Simulation summary

[SCAN] hexagonal Pd2Co3In3 (space group P-62m) (remark: doubtful: it includes the strain energy of another functional's geometry): energy of formation = -0.05 eV/atom
[GAM] tetragonal In4Sb3Se (space group I-42m): energy of formation = -0.09 eV/atom
[PET-OMat-S (machine-learned potential)] tetragonal Be2CuAlTe4 (space group I-42m), at 3 GPa: volume = 24.1 Å³/atom
[r²SCAN] tetragonal BaCa4Cd (space group P4/mmm), +1.5% biaxial strain in the (001) plane: density of states within about 0.2 eV of the Fermi level = 0.999 states/eV per atom, energy relative to the unstrained cell = 1.395 meV/atom, mean in-plane stress, positive in tension = 0.361 GPa
[GGA-PBEsol] 4H-SiC: volume = 10.4 Å³/atom; vs observed: SiC (27-layer polytype, R3m): volume = 10.34 Å³/atom (diffraction)
[r²SCAN+D3(BJ)] monoclinic ordered AlOI0.75Br0.25 (space group Cm), on the lattice of Sc4O4I3Br: lowest optical phonon at the zone centre (negative if imaginary) = -195.8 cm⁻¹
[GGA-PBEsol] tetragonal HfTi2Pt4Sb4 (space group I-42m): elastic constant C33 = 173.9 GPa, elastic constant C44 = 56.21 GPa, Poisson's ratio (Hill average) = 0.336, longitudinal speed of sound in a polycrystal = 4.275 km/s, transverse speed of sound in a polycrystal = 2.123 km/s, elastic Debye temperature = 254.8 K
[HSE] orthorhombic Li3Sc3Ag3AlGa2 (space group Imm2): volume = 16.7 Å³/atom
[GGA-PBEsol] Zn2SiO4-II: lowest optical phonon at the zone centre (negative if imaginary) = 101.2 cm⁻¹, mean lattice thermal conductivity at 300 K = 9.506 W/(m K), lattice thermal conductivity across the c axis at 300 K = 9.225 W/(m K), lattice thermal conductivity along the c axis at 300 K = 10.07 W/(m K), mean lattice thermal conductivity at 300 K with a single isotope of each element = 9.726 W/(m K)
[GGA-PBEsol] tetragonal ordered Mg0.5Zn0.5S (space group I-42d): energy of formation = -1.12 eV/atom
[SCAN+rVV10] monoclinic Ca2AlGaO5 (space group Cm) (remark: doubtful): hole mass (harmonic mean over directions) = 1.317 m_e
[PET-MAD-S 1.6 (machine-learned potential)] MgHgTe2 (space group P3m1), at 3 GPa: volume = 32.4 Å³/atom
[HSE] Na2InAlS4 (space group I-4): computed band gap = 3.78 eV
[r²SCAN] monoclinic LiHg2TlTe2Se2 (space group C2): lowest optical phonon at the zone centre (negative if imaginary) = 21.89 cm⁻¹
[r²SCAN] RuW3O8 (space group Immm): volume = 11.0 Å³/atom
[r²SCAN+SOC] hexagonal Sn2PbSi (space group P-6m2): volume = 32.3 Å³/atom
[r²SCAN] KRbCaZn2Se4 (space group Cm): density = 4.095 g/cm³, mean distance to the nearest neighbour = 2.712 Å, lattice constant a = 15.84 Å, lattice constant b = 4.139 Å, lattice constant c = 8.024 Å, β of the conventional cell = 109.6 °
[PET-MAD-S 1.6 (machine-learned potential)] trigonal ordered Hg0.25Zn0.75Se0.75Te0.25 (space group P3m1): lowest optical phonon at the zone centre (negative if imaginary) = 26.46 cm⁻¹, mean lattice thermal conductivity at 300 K = 2.482 W/(m K), lattice thermal conductivity across the c axis at 300 K = 3.118 W/(m K), lattice thermal conductivity along the c axis at 300 K = 1.209 W/(m K), mean lattice thermal conductivity at 300 K with a single isotope of each element = 2.548 W/(m K)
[SCAN] rhombohedral Sb2GaP3 (space group R3): density of states within about 0.4 eV of the Fermi level = 0.328 states/eV per atom
[r²SCAN] rhombohedral Lu2SiS (space group R-3m), on the lattice of Sc2SiS (remark: without LO-TO splitting): top optical phonon = 387 cm-1
[r²SCAN] rhombohedral Ga2Al2NSb3 (space group R3m): density = 4.824 g/cm³, mean distance to the nearest neighbour = 2.384 Å, lattice constant a = 4.122 Å, lattice constant c = 40.18 Å, mean distance from the N site to its 4 nearest neighbours = 2.280 Å
[N12-SX] orthorhombic Ca3SiO (space group Imma), on the lattice of Sr3SiO: computed smallest direct gap = 0.835 eV; vs observed: unstrained Ca3SiO (Imma): band gap = 0.87 eV (powder, diffuse reflectance)
[PET-OMAD-S (machine-learned potential)] tetragonal ordered Hf0.5Zr0.5O2 (space group I4_1/a): volume = 11.0 Å³/atom
[HSE] monoclinic MgSbS2Cl (space group C2/m): mean distance from Cl to its 2 nearest neighbours = 2.504 Å
[GGA-PBEsol] cubic ordered Ba0.5Ca0.5GeO3 (space group Fm-3m): longitudinal speed of sound in a polycrystal = 7.394 km/s, transverse speed of sound in a polycrystal = 4.447 km/s, elastic Debye temperature = 653.9 K
[r²SCAN] rutile SnO2 (space group P4_2/mnm), -2.4% biaxial strain in the (100) plane: volume = 11.9 Å³/atom; vs observed: unstrained SnO2 (P42/mnm): volume = 11.92 Å³/atom (diffraction)
[r²SCAN+D4] orthorhombic CuAgO (space group Cmcm): computed band gap = 0.99 eV
[r²SCAN] CuAu-ordered In0.5Ga0.5P (space group P-4m2), +0.5% uniaxial strain along [001]: lattice constant a = 3.995 Å, lattice constant c = 5.742 Å, density = 4.467 g/cm³, mean distance to the nearest neighbour = 2.426 Å, shortest distance from Ga to its first shell of neighbours = 2.391 Å, longest distance from Ga to its first shell of neighbours = 2.391 Å
[BLYP] tetragonal ZrSc7Sb4 (space group I-42m) (remark: doubtful: it includes the strain energy of another functional's geometry): energy of mixing from Sc2Sb and Zr2Sb in the P4/nmm structure = -12.29 meV/atom
[r²SCAN+SOC] cubic CuZn3Te4 (space group P-43m), -1% biaxial strain in the (110) plane: computed band gap = 0.00 eV
[r²SCAN] hexagonal CsNdS2 (space group P6_3/mmc): volume = 31.2 Å³/atom
[LDA] cubic YGa3 (space group Pm-3m): energy of formation = -0.61 eV/atom